DFT results

According to PBE, PbSiGe₂ (space group P4̄m2, no. 115) (P4̄m2 ordering) has a density of states within about 0.4 eV of the Fermi level of 0.141 states/eV per atom.
At the HSE06@PBE level, monoclinic ZrO₂ (space group P2₁/c, no. 14) (external pressure of 4 GPa) shows a calculated band gap of 5.74 eV. In experiments on ZrO2 (P21/c) at ambient pressure, the band gap is 5.5 eV.
At the PBEsol level, Rb6MnO4 (space group P63mc) (remark: not the ground state) shows a volume of 21.6 Å³ per atom.
According to PET-OMat-S (machine-learned potential), BaSrMg4 (space group P63mc) has an elastic constant C44 of 7.71 GPa, a Poisson's ratio (Hill average) of 0.334, a longitudinal speed of sound in a polycrystal of 3.511 km/s, a transverse speed of sound in a polycrystal of 1.751 km/s and an elastic Debye temperature of 183.4 K.